Simulation summary

According to PBEsol, a monoclinic ordered ZnS$_{0.5}$Se$_{0.5}$(010) slab (Cm) (t$_{film}$ = 9.7 Å) has a mean nearest-neighbour distance of 2.313 Å, a height difference between the highest and lowest nuclei in the film of 8.228 Å and a shortest interatomic distance of 2.246 Å.

According to PW91, a neutral boron vacancy (site 1 of 3) in rhombohedral AlB$_{5}$N$_{6}$ (R3) (supercell of 48 atoms) has a cell spin magnetic moment of 1.004 μB and a largest atomic spin magnetic moment of 0.136 μB.

At the HSE06@PBE level, an orthorhombic KNaSe(001) slab (Pnma) (t$_{film}$ = 8.8 Å) shows a calculated minimum direct band gap of 2.571 eV.

At the rev-vdW-DF2 level, a neutral selenium vacancy in alpha-germanium(II) selenide (Pnma) (supercell of 32 atoms) shows a mean outward displacement of first-shell atoms from the defect site of -0.440 Å and a maximum change in position of a host atom of 0.486 Å.

According to PBEsol, the (001) surface of rock-salt ScS (Fm-3m) (12.9 Å film) has a mean nearest-neighbour distance of 2.520 Å, a height difference between the highest and lowest nuclei in the film of 10.64 Å and a shortest interatomic distance of 2.441 Å.

At the PBEsol level, a hexagonal NbP$_{3}$Ta$_{2}$(10-10) slab (P-62m) (t$_{film}$ = 14.8 Å) shows a calculated electronic band gap of 0.00 eV.

According to LDA, Ti2HfCN2 (P3m1) has a density of states within about 0.4 eV of the Fermi energy of 0.353 states/eV per atom.

At the MACE-MPA-0 (machine-learned potential) level, monoclinic ordered Sc$_{0.5}$Al$_{0.5}$N (C2/m) shows an average volume per atom of 10.0 Å³/atom.

Measurements on As2Pd2Sr (I4/mmm) find a = 4.376, c = 10.167 Å (ThCr2Si2-type, collapsed tetragonal, powder XRD). According to r2SCAN, tetragonal As$_{2}$Pd$_{2}$Sr (I4/mmm) has an a-axis length of 4.395 Å and a cell parameter along the c axis of 10.32 Å.

According to PBE, monoclinic Ga$_{3}$NP$_{2}$ (Cc) has an a-axis length of 6.336 Å, a b-axis lattice constant of 11.01 Å, a cell parameter along the c axis of 6.292 Å, a mass per unit volume of 4.558 g/cc, a mean nearest-neighbour distance of 2.122 Å and a lattice angle β of the conventional cell of 108.9 °.

At the HSEsol level, tetragonal O$_{8}$Si$_{2}$TiZr (I-4) shows a calculated electronic band gap of 4.03 eV.

Experimentally, bulk ZnO (P63mc) has a band gap of 3.44 eV (0 K, direct). At the r2SCANh+D4 level, a wurtzite zinc monoxide(10-10) slab (P6$_{3}$mc) (t$_{film}$ = 14.2 Å) shows a calculated minimum direct band gap of 2.044 eV.

According to PBEsol, a cadmium substitutional on gallium (Cd$_{Ga}$) in In$_2$GaAlN$_4$ (I$\bar{4}$, #82) (1-in-4 replacement) (remark: doubtful) has a cell spin magnetic moment of 0.333 μB and a largest atomic spin magnetic moment of 0.055 μB.

At the PET-OMat-S (machine-learned potential) level, an orthorhombic BCoFe(110) slab (Fmmm) (t$_{film}$ = 7.2 Å) shows a specific surface energy of 2.63 J/m^2.

At the PBEsol level, a neutral oxygen vacancy in cubic hafnium(IV) silicate (HfSiO$_{4}$) (F-43m) (supercell of 24 atoms) shows a maximum change in position of a host atom of 0.307 Å.

At the rev-vdW-DF2 level, monoclinic KSbSe$_{2}$ (P2/c) shows a CBM effective mass of 0.38 m_e.